* rhombohedral gadolinium indate (GdInO₃) (R3̄c): PBEsol+SOC highest spin moment of any atom 6.740 μ_B, largest absolute orbital contribution to an atom's magnetic moment 0.017 μ_B
* cubic chromium(IV) oxide (CrO₂) (Fm3̄m), with the lattice vectors of WO₂: DFT-PBEsol highest spin moment of any atom 2.314 μ_B
* MnTe (F-43m), on the lattice of MgTe: optB88-vdW highest spin moment of any atom 4.347 μ_B [measured: unstrained MnTe (NiAs type, P63/mmc): ordered moment = 5 μB (for Mn)]
* rhombohedral CoSnF₆ (R3̄): N12-SX highest spin moment of any atom 2.786 μ_B
* tetragonal Sr₂MnSeO₆ (I4/m), with the lattice vectors of Sr₂MnTeO₆: EV93 highest spin moment of any atom 2.959 μ_B
* tetragonal NaAlVO₄ (I4̄): r²SCAN+rVV10 highest spin moment of any atom 0.919 μ_B
* CeAu2Cd (Fm-3m): DFT (LDA) highest spin moment of any atom 0.000 μ_B
* cubic Sr₂RuAlO₆ (Fm3̄m): MS1 (remark: not the ground state) highest spin moment of any atom 1.940 μ_B
* triclinic Ba₂LaRuO₆ (P1̄), at a pressure of 4 GPa: B3PW91 (remark: not the ground state) highest spin moment of any atom 2.135 μ_B [measured: Ba2LaRuO6 (P-1) at ambient pressure: ordered moment = 1.96 μB (powder, for Ru, neutron diffraction)]
* tetragonal K₂MnCl₄Br₂ (I4/mmm), biaxial ε_∥ = +2.4%, (001) plane: DFT (LDA) highest spin moment of any atom 2.759 μ_B, strain energy per atom 2.019 meV/atom, direction-averaged in-plane stress σ_ip (positive for tension) 0.521 GPa
* triclinic CoSnCl₅F (P1), at a pressure of 2 GPa: PBEsol+U highest spin moment of any atom 2.692 μ_B
* Tl4IrO4 (C2/m): DFT-HSE06 highest spin moment of any atom 1.429 μ_B
* trigonal Sr₂CoZnO₂Se₂ (P3m1): v2-sregTM (remark: not the ground state) highest spin moment of any atom 2.440 μ_B
* hexagonal CsNdS₂ (P6₃/mmc), biaxial ε_∥ = +3%, (0001) plane: DFT-PBEsol highest spin moment of any atom 2.924 μ_B, strain energy per atom 12.11 meV/atom, direction-averaged in-plane stress σ_ip (positive for tension) 2.207 GPa
* tetragonal Ag₂CoSnS₄ (I4̄2m): DFT-HSE06 (remark: not the ground state) highest spin moment of any atom 2.594 μ_B
* Ba2IrZnO6 (Fm-3m), +2% biaxial strain in the (001) plane: DFT-HSE06 (remark: not the ground state) highest spin moment of any atom 1.405 μ_B, strain energy per atom 5.043 meV/atom, direction-averaged in-plane stress σ_ip (positive for tension) 2.916 GPa